Computed values

[DFT (PBEsol)] BaSrBi in I4/mmm: formation energy = -0.8 eV per atom
[rSCAN] C14 Mg2Y in P63/mmc, Sr_Y, with 25% strontium: density of states within about 0.4 eV of the Fermi energy = 0.875 states/eV per atom
[HSE06 hybrid DFT] (100)-oriented gamma-N5P3 surface in Imm2, 3.9 Å thin film: electron affinity χ = 4.7 eV
[PBE+D3(BJ)] monoclinic MoTe4W in Cm: directionally averaged hole effective mass (harmonic mean) = 1.448 mₑ, Voigt–Reuss–Hill shear modulus = 36.38 GPa, Young's modulus (Voigt–Reuss–Hill average) = 87.21 GPa, Poisson's ratio from the Hill-averaged bulk and shear moduli = 0.199
[BLYP] (111)-oriented fcc Ir surface in Fm-3m, 4.5 Å thin film: work function Φ = 5.1 eV [experimental value: work function 5.76 eV (fcc, (111) face, listed as experimental)]
[PBE+D3(BJ)] monoclinic GaInSe2 in Cm, 2D sheet, thickness 1 layer: effective mass of electrons = 0.17 mₑ
[DFT (PBEsol)] InAlO3 in P63/mmc: calculated minimum vertical band gap = 2.612 eV
[DFT (PBE)] AuPd, thin film exposing the (11-20) face, roughly 7 Å in thickness, a {110} face of the cubic parent, outermost palladium substituted with silver: ⟨dNN⟩ = 2.841 Å, vertical height h between the lowest and highest atoms = 5.834 Å, minimum distance d_min from a substitution site to any atom in the rest of the slab = 2.834 Å
[r2SCAN meta-GGA] (11-20)-oriented rhombohedral AlAsBSb surface in R3m, 5.8 Å thin film: calculated minimum vertical band gap = 0.204 eV
[PBE0@PBE] (11-20)-oriented rhombohedral Al2AsP surface in R3m, 9.9 Å thin film: ionization potential = 6.3 eV
[DFT (PBE)] (100)-oriented tetragonal Ga2S2Te surface in I41md, 10.8 Å thin film (remark: doubtful: the cell's symmetry or starting geometry may have kept it from a lower structure): surface energy = 0.6 J/m2
[rev-vdW-DF2] In2CS in R3m, (11-20) surface, 7.7 Å film: electron affinity χ = 4.6 eV
[DFT (PBEsol)] (100)-oriented low-temperature Ni3Sn2 surface, 7.1 Å thin film: density of states within about 0.2 eV of the Fermi energy = 0.769 states/eV per atom
[DFT (PBEsol)] trigonal CoCu2 in P-3m1 (remark: without LO-TO splitting): highest phonon wavenumber at q = 0 (without LO–TO splitting) = 257 cm^-1
[HSE06@PBE] rhombohedral BiSbSnTe4 in R3m, 2D sheet, thickness 1 layer (remark: doubtful): electron affinity χ = 4.2 eV
[r2SCAN meta-GGA] delta-MoN in P63mc, neutral Vac_N (site 1 of 2), N-rich limit, 32-atom supercell: E_f = 1.9 eV
[DFT (PBEsol)] hexagonal AlC4SiTa6 in P-6m2, neutral Al_i, 48-atom simulation cell, with respect to the elemental phases: E_f = 2.8 eV
[DFT (PBEsol)] HfZrNbTe6, I substituting for Te (next to 1 Hf and 2 Zr) in a sheet, 1 in 18: cell length a = 3.790 Å, lattice parameter b = 19.67 Å, vertical height h between the lowest and highest atoms = 3.711 Å, average of the 3 shortest interatomic distances from the doping site = 2.950 Å, change in the in-plane area per atom = 0.309 %
[DFT-LDA] ReO3-type AlF3, neutral Vac_F, cell size N_atoms = 32: calculated largest eigenvalue gap in the neighborhood of the Fermi level = 4.931 eV, calculated HOMO-LUMO gap = 0.676 eV [experimental value: undoped AlF3 (R-3c): band gap 11.0 eV (approximate value)]
[DFT (PBEsol)] (010)-oriented orthorhombic AgCl3Li2 surface in Immm, 13.1 Å thin film: ionization potential = 5.6 eV
[PET-OMAD-S (machine-learned potential)] (100)-oriented orthorhombic HgLiTe surface in Pnma, 11.8 Å thin film (remark: doubtful: the cells may differ in a second way, such as a distortion that only some of them made, so their differences needn't come from the stated change): surface energy = 0.3 J/m2
[DFT-LDA] TaNSe in P21/c, (010) surface, 5.7 Å film: ⟨dNN⟩ = 2.134 Å, slab thickness between the outermost nuclei = 5.880 Å, smallest interatomic separation = 1.863 Å
[PBE+D3(BJ)] trigonal CGe3 in P3m1, neutral Vac_Ge (site 6 of 6), Ge-rich limit, 32-atom supercell (remark: doubtful: it includes the strain energy of another functional's geometry): E_f = -0.8 eV
[HSEsol] MoSSe, 2D sheet (remark: doubtful): ionization potential = 5.8 eV